Simulation summary

ZrRuN₂ (zirconium ruthenium nitride) (R-3m), +3% strain applied along the [11-20] axis; optB88-vdW; calculated band gap: 0.40 eV
C₈Si₇Zr (P3m1); GFN1-xTB (tight binding); calculated band gap: 0.92 eV
MoSiC2 (P3m1); LAK; calculated band gap: 0.00 eV
delta-AlHO₂ (Pnnm); mBJ; calculated band gap: 7.91 eV
ScAlN₂ (scandium aluminum nitride) (C2/m), ε_biax = +1.6% in the (010) plane; GW (G0W0 from PBE); calculated band gap: 1.99 eV
SrPbSn₂O₆ (strontium lead tin oxide) (P4/mmm), with the lattice vectors of SrCaSn₂O₆; HSE06@PBE; calculated band gap: 3.09 eV
anatase HfO₂; RPBE; calculated band gap: 4.39 eV [expt.: HfO2 (phase not stated): band gap = 6.0 eV (gate oxide)]
SnO₂ (tin oxide), freestanding sheet, uniaxial strain εyy = +1%, y in-plane and ⊥ shortest lattice vector; vdW-DF2; calculated band gap: 1.78 eV
Al₅InAs₆ (aluminum indium arsenide) (P31m); HSE06@PBE; calculated band gap: 2.22 eV
TaSe₂ (tantalum selenide), freestanding sheet, under an in-plane biaxial strain of -1%; DFT-PBEsol; calculated band gap: 0.00 eV
SSe₅Sn₃ (R3), ε_biax = +1.5% in the (0001) plane; HSE06@PBE; calculated band gap: 0.93 eV [expt.: unstrained SSe5Sn3 (alloy, P-3m1): optical gap = 1.41 eV (300 K, piezoreflectance)]
Pb₄SSeTe₂ (Pm); rev-vdW-DF2; calculated band gap: 0.57 eV
Nb-Sn compound NbSn₂ (Fddd), +1% strain applied along the [010] axis; WC; calculated band gap: 0.00 eV [expt.: unstrained NbSn2 (Fddd): band gap = 0 eV (a metal, no gap)]
LuTaO₄ (lutetium tantalum oxide) (P-4m2); vdW-DF-cx; calculated band gap: 1.99 eV
Mo₃ReS₅Se₃ (Pm), -1% strain applied along the [010] axis; GFN1-xTB (tight binding) (remark: doubtful: it relaxed to a cell whose proportions differ from the given one's by over 8%); calculated band gap: 0.00 eV
BaMgGe (barium magnesium germanide) (F-43m); GW (G0W0 from PBE); calculated band gap: 0.35 eV
InAu₇O₄ (indium gold oxide) (C2/m), (100)-plane biaxial strain: +3%, cell clamped out of plane; HSE06@PBE; calculated band gap: 1.35 eV
CdO₃P (R3); DFT (LDA); calculated band gap: 1.26 eV
GeBiTe2 (C2/m); DFT-PBEsol; calculated band gap: 0.00 eV
Ta-W-Co compound TaWCo₆ (P-6m2), -1% strain applied along the [0001] axis; DFT-PBEsol; calculated band gap: 0.00 eV
T1-phase NaNbO₃, ε_biax = -3% in the (001) plane; DFT-PBEsol; calculated band gap: 1.76 eV [expt.: unstrained NaNbO3 (Pbcm): band gap = 3.28 eV (approximate)]
MgCdZnO₃ (magnesium cadmium zinc oxide) (P3m1), +0.75% strain applied along the [1-100] axis; WC; calculated band gap: 0.92 eV
SSeW, freestanding sheet; HSEsol; calculated band gap: 2.38 eV
zinc-blende GaN (F-43m), on the lattice of AlN; AM05; calculated band gap: 2.38 eV [expt.: unstrained GaN (zincblende, F-43m): band gap = 3.3 eV (low temperature)]